Crystal	Symmetry	System	Theory	Result	experimental value
rhombohedral Fe4In2O9	R-3c	-	r2SCAN+U	shear modulus of elasticity 75 GPa; Young's modulus (Y) 198 GPa	-
rhombohedral GaRhO3	R-3	NSP calculation	r2SCAN+U	volume 10.2 Å^3/atom	-
La2PdS5	Pnma	-	r2SCAN+rVV10	ρ 5.19 g/cm3; decomposition energy ΔEd (compound minus competing phases) 61 meV per atom; atomization energy per atom 5.23 eV/atom	-
W5Si2	P4/mbm	-	DFT-r2SCAN	magnetization M 0.00 Bohr magnetons per atom	-
monoclinic Sc2IrO5	C2/c	-	DFT-HSE06	volume 11.7 Å^3/atom	-
rhombohedral ZnMoN2	R3m	-	DFT-HSE06	calculated minimum direct energy gap 2.48 eV	-
orthorhombic LiSi2N3	Cmc2_1	-	DFT-r2SCAN	bulk elastic modulus 169 GPa	-
orthorhombic K3SmSb2	Ibam	-	HSEsol	volume 41.8 Å^3/atom	-
hexagonal Ni3Ta7O19	P6_3/m	-	DFT-r2SCAN	volume 11.7 Å^3/atom	-
orthorhombic Sr2Mg3O5	Pmmm	-	DFT-r2SCAN	ρ 4.28 g/cm3; decomposition energy ΔEd (compound minus competing phases) 74 meV per atom; atomization energy per atom 5.19 eV/atom	-
orthorhombic MoS	Pnma	-	r2SCAN+rVV10	calculated band-gap energy 0.00 eV	-
NiFeVO5	C2/c	-	r2SCAN+U	largest atom-resolved magnetic moment 3.96 Bohr magnetons; magnetic polarization J 0.00 T; energy advantage of parallel spin alignment over the best alternative arrangement -77 meV per magnetic atom	-
orthorhombic MoAgAsS	Pmn2_1	-	AFQMC on cohesion (with the RPA's size correction)	cohesive energy from auxiliary-field quantum Monte Carlo 4.29 eV/atom; proportion of the cohesion energy arising from correlation effects 82 %	-
GaAsSe	Pnma	-	DFT-r2SCAN	shear modulus of elasticity 22 GPa; Young's modulus (Y) 52 GPa	-
trigonal FeOBr	P3m1	-	r2SCAN+U+rVV10, by a search for non-collinear orders	net magnetic moment (non-collinear calculation) 0.00 μB per formula unit	-
monoclinic LaRhB	P2_1/c	-	DFT-r2SCAN	ΔEf -0.68 eV/atom	-
monoclinic Au2SbI	C2/m	-	r2SCAN+rVV10	ΔEf -0.09 eV/atom	-
orthorhombic Ti6Ge5	Ibam	-	the learned potential PET-MAD, at its own relaxed structure and not DFT's	MLIP-relaxed volume 15.89 Å^3/atom; E_f (MLIP energies, MLIP-relaxed geometries) -0.731 eV/atom; machine-learned force field energy above the hull of competing phases at MLFF-optimised geometries 10 meV per atom	volume 16.00 Å³/atom (diffraction), formation enthalpy -772 kJ/mol (give or take 0.052, by the third law with an estimated entropy, at 298 K, by Knudsen effusion mass spectrometry)
monoclinic CrF4	C2/c	-	r2SCAN+U+rVV10	ρ 3.64 g/cm3	CrF4 (amorphous): density 2.89 g/cm³
orthorhombic RuNb2O6	P2_12_12	-	DFT-r2SCAN	ΔEf -2.42 eV/atom	-
MnNb2O3	P4/mmm	-	SCAN	calculated band-gap energy 0.00 eV	-
triclinic Hf2TiO5	P1	-	r2SCAN+U	ΔEf -3.46 eV/atom	-
trigonal Sc2CHF	P3m1	-	r2SCAN+rVV10	shear modulus of elasticity 85 GPa; Young's modulus (Y) 208 GPa	-
tetragonal CdIn2SiAs4(101) slab	I-42m	-	r2SCAN+rVV10	surface energy 0.87 J m-2	-
tetragonal Ca2SiO4	P4/mmm	-	DFT-r2SCAN	ΔEf -3.14 eV/atom	Ca2SiO4 (phase not stated): formation enthalpy -538.5 kcal/mol (298 K)
orthorhombic PdHf2O6	Pca2_1	-	r2SCAN+rVV10	magnetization M 0.00 Bohr magnetons per atom	-
rhombohedral LuFe2CrO6	R3	-	r2SCAN+U	shear modulus of elasticity 83 GPa; Young's modulus (Y) 218 GPa	-
Ba8Mo8O23	P4/mmm	-	DFT-r2SCAN	ρ 6.94 g/cm3; decomposition energy ΔEd (compound minus competing phases) 51 meV per atom; atomization energy per atom 5.81 eV/atom; total DOS at the Fermi energy 0.26 per eV per atom	-
monoclinic CoTi2Se4	C2/m	double counting: fixed, bands: r2scan, kelvin: 600	r2SCAN+DMFT at 600 K with a fixed double counting, paramagnetic	Eg (DMFT, paramagnetic) 0.0 eV; maximum single-axis long-lived local moment of the paramagnetic phase from DMFT 1.65 Bohr magnetons; largest single-axis instantaneous local moment from dynamical mean-field theory 1.85 Bohr magnetons	-
orthorhombic Ga3S4	Cmcm	-	r2SCAN+rVV10	magnetization M 0.00 Bohr magnetons per atom	-
Nb4SiS8	F-43m	-	r2SCAN+rVV10	largest atom-resolved magnetic moment 0.22 Bohr magnetons; magnetic polarization J 0.00 T; magnitude of the spin polarization at the Fermi level 0.00 %; energy advantage of parallel spin alignment over the best alternative arrangement -9 meV per magnetic atom	-
TaNb3N4	P-6	-	DFT-r2SCAN	ρ 9.37 g/cm3; decomposition energy ΔEd (compound minus competing phases) -2 meV per atom; atomization energy per atom 7.15 eV/atom; total DOS at the Fermi energy 0.11 per eV per atom	-